crystal & symmetry & system & functional & remark & result & experimental value \\
\hline
Zr$_2$Zn$_3$In & Pmm2 & - & GGA-PBEsol & - & cell volume per atom 17.8 Å3/atom & - \\
Hf$_2$ZrGa$_3$ & Cmmm & - & GGA-PBEsol & - & bulk modulus 122 GPa & - \\
Co$_{10}$TiAl & Imm2 & - & BLYP & doubtful: it includes the strain energy of another functional's geometry & E$_f$ -0.10 eV/atom & - \\
SrPtSe$_6$ & P$\bar{1}$ & - & GGA-PBEsol & - & lowest optical-branch frequency at the BZ center (negative for an imaginary mode) 33.08 1/cm & - \\
Ba$_3$FeNb$_2$O$_9$ & P$\bar{3}$m1 & - & r2SCAN meta-GGA & - & elastic modulus C$_{44}$ -186.8 GPa; highest spin moment of any atom 3.706 μB & - \\
Ba$_2$CaBi$_2$ & P$\bar{3}$m1 & - & GGA-PBEsol & - & elastic modulus C$_{44}$ 13.22 GPa; frequency of the highest optical mode at Γ in the computed cell 122.1 1/cm; excess enthalpy over a mechanical mixture of P$\bar{3}$m1 Ba$_3$Bi$_2$ and P$\bar{3}$m1 Ca$_3$Bi$_2$ 50.71 meV atom⁻¹; Poisson's ratio ν$_H$ in the Hill approximation 0.346; isotropic aggregate V$_P$ 2.580 km/s; aggregate shear-wave velocity V$_S$ 1.252 km/s & - \\
Ca2EuLa3Zn3In3 & Imm2 & - & PET-OMat-S (machine-learned potential) & - & arithmetic mean of the Voigt and Reuss shear moduli 19.64 GPa; E$_{VRH}$ 50.40 GPa; frequency of the highest optical mode at Γ in the computed cell 157.9 1/cm; excess enthalpy over a mechanical mixture of F$\bar{4}$3m CaLaZnIn and F$\bar{4}$3m EuLaZnIn 3.724 meV atom⁻¹; Poisson's ratio ν$_H$ in the Hill approximation 0.283; isotropic aggregate V$_P$ 3.360 km/s & - \\
FeCo2Sb & I4/mmm & -1.5% biaxial strain in the (001) plane & GGA-PBEsol & - & cell volume per atom 12.5 Å3/atom & - \\
CdIn4P4Se & R3m & - & vdW-DF & - & cell volume per atom 28.6 Å3/atom & - \\
RbSrCO$_3$F & P$\bar{6}$m2 & +2% isotropic strain within the (10$\bar{1}$0) plane & M06-SX & - & computed band gap 6.09 eV & - \\
PtAl$_5$ & P$\bar{3}$m1 & - & r2SCAN+SOC & - & cell volume per atom 15.7 Å3/atom & - \\
GeSiCSn & P3m1 & at a pressure of 15 GPa & MS-B86bl & - & density of electronic states g(E) within roughly 0.2 eV on either side of the Fermi level 0.029 states/eV per atom & - \\
LaY3O6 & R3 & - & r2SCAN meta-GGA & - & static k value 17.2 & - \\
GeSSe & P-3m1 & - & rVV10 & - & elastic modulus C$_{44}$ 8.26 GPa; Poisson's ratio ν$_H$ in the Hill approximation 0.310 & - \\
HfNbW2C4 & Cmmm & - & HSE06 hybrid DFT & - & computed band gap 0.00 eV & - \\
SrAgBi & I4$_1$md & at a pressure of 2 GPa & r2SCAN meta-GGA & - & cell volume per atom 30.2 Å3/atom & SrAgBi (P63/mmc) at ambient pressure: volume 29.10 Å³/atom (diffraction) \\
MgIr$_2$Sn$_2$ & P$\bar{3}$m1 & -1.5% isotropic strain within the (11$\bar{2}$0) plane & HSE06 hybrid DFT & - & lowest optical-branch frequency at the BZ center (negative for an imaginary mode) 80.75 1/cm & - \\
LaAg$_5$ & F$\bar{4}$3m & - & MN15-L & - & density of electronic states g(E) within roughly 0.2 eV on either side of the Fermi level 0.466 states/eV per atom & - \\
RaGaO$_6$I & P312 & - & HSEsol & - & computed E$_g$ (direct) 4.258 eV & - \\
SrCdO2 & R-3m & - & r2SCAN meta-GGA & - & cell volume per atom 14.9 Å3/atom & - \\
AcSBr & P4/nmm & uniaxial [001] strain of -2.4% & r2SCAN meta-GGA & - & E$_{strain}$ 4.614 meV atom⁻¹; uniaxial stress (+ tensile, − compressive) -1.933 GPa & - \\
Ta$_2$ZnAl & Amm2 & +1% isotropic strain within the (001) plane & BEEF-vdW & - & cell volume per atom 16.8 Å3/atom & - \\
NaZnAs & P$\bar{6}$m2 & - & HSE06 hybrid DFT & - & theoretical density 3.930 g/cm³; average distance from each atom to its closest neighbor 2.710 Å; length of lattice vector a 4.159 Å; lattice constant c 4.606 Å; average of the 12 shortest interatomic distances from the Na site 3.327 Å & - \\
HfTi3Sn2C6 & P3m1 & - & GGA-PBEsol & - & arithmetic mean of the Voigt and Reuss shear moduli 53.59 GPa; E$_{VRH}$ 144.2 GPa; elastic modulus C$_{11}$ 250.1 GPa; elastic modulus C$_{12}$ 129.5 GPa; elastic modulus C$_{13}$ 102.2 GPa & - \\